Computed values

compound, symmetry, system, functional, remark, electron affinity [eV], expt.
Sb2OS2, P4/nmm, "sheet, 2 layers", revPBE+D3(BJ), -, 4.26, -
InBP2, "R3m, No. 160", "(11-20) facet, 3.6 Å film", DFT (LDA), -, 4.42, -
ZrSiC2, "P63mc, No. 186", "(10-10) facet, 11.4 Å film", DFT-PBE, -, 2.95, -
BaTlSiH, "P3m1, No. 156", "(11-20) facet, 11.3 Å film", DFT-PBEsol, -, 3.42, -
Pb4Se3Te, "C2/m, No. 12", "(100) facet, 7.1 Å film", DFT-PBEsol, -, 4.92, -
InS (indium(II) sulfide), -, 2D slab, DFT-r2SCAN, -, 4.21, -
AlBN2, "Cm, No. 8", "(010) facet, 6.7 Å film", HSE06@PBE, -, 2.38, -
ferroelectric orthorhombic hafnium dioxide, -, "(010) facet, 15.0 Å film", WC, -, 3.41, HfO2 (phase not stated): electron affinity = 2.7 eV
SnGe3, "P3m1, No. 156", "(11-20) facet, 10.4 Å film, hydrogen-capped", DFT-PBE, -, 3.61, -
RbAlO2 (rubidium aluminate), "Pna21, No. 33", "(010) facet, 11.9 Å film", HSE06@PBE, -, 1.46, -
AlBNP, "P3m1, No. 156", "(11-20) facet, 6.3 Å film", DFT-PBE, -, 3.39, -
HfZrO4 (hafnium zirconate), "Pmmn, No. 59", "(100) facet, 7.1 Å film", DFT-PBEsol, -, 2.35, -
In2GaP3, "I-4m2, No. 119", "(100) facet, 4.0 Å film", WC, -, 3.70, -
3R-indium(II) selenide, -, "2D slab, 1 layer", HSE06@PBE, -, 4.13, "InSe (layered, R3m): electron affinity = 4.45 eV (few layers)"
GaAsP2Se6, R3, "sheet, 4 layers", PBE+rVV10L, doubtful, 4.43, -
InGaN2, -, "(11-20) film, about 8 Å thick (on the ordered crystal's own axes), with Y for the outermost In", HSE06@PBE, -, 2.12, -
SrMg2N2, "P-3m1, No. 164", "(11-20) facet, 7.3 Å film", PBE0@PBE, -, 2.21, -
AuGaO3, "Cc, No. 9", "(010) facet, 18.8 Å film", PBE+D3(BJ), -, 5.00, -
GaAlO3, -, "thin (100)-oriented layer, about 12 Å thick (on the ordered crystal's own axes), with In for the outermost Al", HSE06@PBE, -, 3.78, -
Bi4SSeTe4, C2/m, "sheet, 1 layer", PBE+D3(BJ), -, 4.44, -
Ge2SeTe, Pmc21, "sheet, 1 layer", optB88-vdW, doubtful, 3.53, -
AgTlSe, "Pnma, No. 62", "(010) facet, 4.6 Å film", DFT (LDA), -, 3.36, -
ZnCdSe2, "R3m, No. 160", "(11-20) facet, 4.1 Å film", DFT-PBEsol, -, 3.68, -
SnSi2, "I-4m2, No. 119", "(100) facet, 8.3 Å film, hydrogen-capped", RPBE, -, 3.62, -